Computed values

| Crystal | Symmetry | System | observed | Method | Remark | Volume [Å³/atom] |
|---|---|---|---|---|---|---|
| InMgBr3 | Pnma, #62 | - | volume = 28.69 Å³/atom (diffraction) | MACE-MPA-0 (machine-learned potential) | - | 32.3 |
| Sn2Co4CuMn | P4/mmm, #123 | +0.75% biaxial strain in the (001) plane | - | HSE06 | doubtful: it relaxed to a cell whose proportions differ from the given one's by over 8% | 14.9 |
| Au4B | R-3m, #166 | -2.4% biaxial strain in the (0001) plane | - | PBEsol | - | 15.7 |
| PdSrBr6 | R-3, #148 | - | - | HSE06 | - | 31.2 |